SrAg5 [F-43m]
functional: vdW-DF-cx
mean density of states in a window of roughly ±0.2 eV centred on EF: 0.494 states/eV per atom

Pt2AuCu [No. 99]
functional: PET-OMAD-S (machine-learned potential)
E_form: -0.04 eV/atom

AgCuHgGeS4 [No. 82]
functional: r²SCAN
calculated bandgap: 0.28 eV

LiHf4InC2 [P-6m2]
functional: SevenNet-0 (machine-learned potential)
average volume per atom: 18.3 Å³/atom

HfAu4 [No. 87], +0.5% uniaxial strain parallel to [001]
functional: r²SCAN
lowest zone-centre optic mode frequency (negative when imaginary): 71.47 cm-1

Al3NPAs [No. 44]
functional: GGA-PBEsol
remark: doubtful
reciprocal of the direction-averaged inverse hole effective mass: 0.313 m_0

Cs2Rb2BeAsP [No. 160], (0001) biaxial strain, ε = +2.25%
functional: GGA-PBEsol
total energy per atom referenced to zero strain: 3.823 meV/atom
average of the two in-plane principal stresses (tension taken as positive): 0.684 GPa

Hf2Ru [No. 123]
functional: SevenNet-l3i5 (machine-learned potential)
lowest zone-centre optic mode frequency (negative when imaginary): 34.75 cm-1

Ta3Ru [Pm-3n]
functional: r²SCAN
VRH Poisson's ratio: 0.317
polycrystalline longitudinal sound velocity: 4.905 km/s
polycrystalline shear wave velocity: 2.537 km/s
Debye temperature (elastic): 329.0 K

LaIrAl5 [No. 123]
functional: SCAN+rVV10
E_form: -0.66 eV/atom

SrPbCdO2Cl2 [Cm]
functional: r²SCAN
lowest zone-centre optic mode frequency (negative when imaginary): 60.95 cm-1
mean high-frequency relative permittivity: 3.875
n_avg (long-wavelength limit, mean over directions): 1.968

TaRu2Cu [I-4m2]
functional: GGA-PBEsol
mean density of states in a window of roughly ±0.2 eV centred on EF: 1.264 states/eV per atom
average vF: 2.146 10⁵ m/s
Voigt–Reuss–Hill shear modulus: 96.08 GPa
Hill Young's modulus EH: 257.1 GPa
elastic modulus C11: 333.8 GPa
elastic modulus C12: 254.2 GPa

Na2AgCl3 [No. 71]
functional: PBE0
remark: without LO-TO splitting
highest-frequency Γ mode without LO–TO splitting: 179 cm-1

Na2TlPO4 [No. 121]
functional: HSE
average volume per atom: 14.8 Å³/atom

MgBe2As2 [No. 164]
functional: GGA-PBEsol
lowest zone-centre optic mode frequency (negative when imaginary): 97.13 cm-1
average lattice thermal conductivity at room temperature: 12.25 W/(m K)
κ_lat ⊥ c at room temperature: 13.94 W/(m K)
κL,c(300 K): 8.877 W/(m K)
orientation-averaged phonon thermal conductivity at room temperature for isotopically pure material: 12.34 W/(m K)

RuPtO4 [No. 65], (001) biaxial strain, ε = +2.4%
functional: HISS
total energy per atom referenced to zero strain: 17.98 meV/atom
average of the two in-plane principal stresses (tension taken as positive): 11.27 GPa

MgHfIrTl [F-43m]
functional: DFT-LDA
VRH Poisson's ratio: 0.409

InSiS3 [No. 162], (0001) biaxial strain, ε = -0.5%
functional: rVV10
calculated Eg (direct): 1.699 eV

Li2Sr2PAs [No. 187]
functional: GGA-PBEsol
elastic modulus C13: 23.97 GPa
elastic modulus C33: 68.05 GPa
elastic modulus C44: 38.22 GPa
VRH Poisson's ratio: 0.179
polycrystalline longitudinal sound velocity: 5.094 km/s
polycrystalline shear wave velocity: 3.186 km/s

Cd2SSe [No. 115], (110) biaxial strain, ε = +1.5%
functional: B3LYP
calculated Eg (direct): 1.808 eV

Ga3AsSb2 [No. 164]
functional: PET-MAD-S 1.6 (machine-learned potential)
E_form: 0.03 eV/atom

WMoS4 [No. 160]
functional: evGW0@r2SCAN
calculated bandgap: 1.58 eV
experiment: Mo0.5W0.5S2 (R3m): optical gap = 1.87 eV (nanostructure, 1 layer, 295 K, reflectance contrast)

hcp Ba [No. 194], unrelaxed symmetry: Cmcm
functional: HSE
calculated bandgap: 0.00 eV
experiment: Ba (phase not stated): band gap = 0 eV (metallic, no gap)

BaZnO2 [No. 152], -3% uniaxial strain parallel to [1-100]
functional: Hartree-Fock
total energy per atom referenced to zero strain: 5.394 meV/atom
uniaxial stress (+ tensile, − compressive): -3.247 GPa

IrAgZn4Si2 [No. 187]
functional: GGA-PBEsol
crystallographic density Dx: 8.479 g/cm³
average nearest-neighbor distance: 2.513 Å
lattice parameter along the a axis: 4.161 Å
lattice constant c: 8.069 Å
⟨dNN⟩ (Ag site, 11-fold coordination): 2.678 Å

YTaAs [I4/mmm], +1.5% biaxial strain in the (001) plane
functional: HSEsol
remark: doubtful: the k-mesh, or the interpolation on it, may be too coarse
mean density of states in a window of roughly ±0.2 eV centred on EF: 0.501 states/eV per atom

Y4ZnAl [No. 123]
functional: SCAN
mean density of states in a window of roughly ±0.2 eV centred on EF: 1.055 states/eV per atom

LuGe2TaO8 [No. 82]
functional: r²SCAN
effective mass of electrons: 1.67 m_0

K2Li4LaAcAs4 [C2/m]
functional: GGA-PBEsol
bulk modulus B: 31 GPa

AlB2P3 [No. 156]
functional: r²SCAN
average volume per atom: 14.4 Å³/atom

TaVTi4Ga2 [No. 139]
functional: r²SCAN
crystallographic density Dx: 7.266 g/cm³
average nearest-neighbor distance: 2.788 Å
lattice parameter along the a axis: 5.890 Å
lattice constant c: 7.414 Å
⟨dNN⟩ (Ti site, 14-fold coordination): 2.964 Å

In2AlP2As [I-4m2]
functional: r²SCAN
remark: without LO-TO splitting
highest-frequency Γ mode without LO–TO splitting: 400 cm-1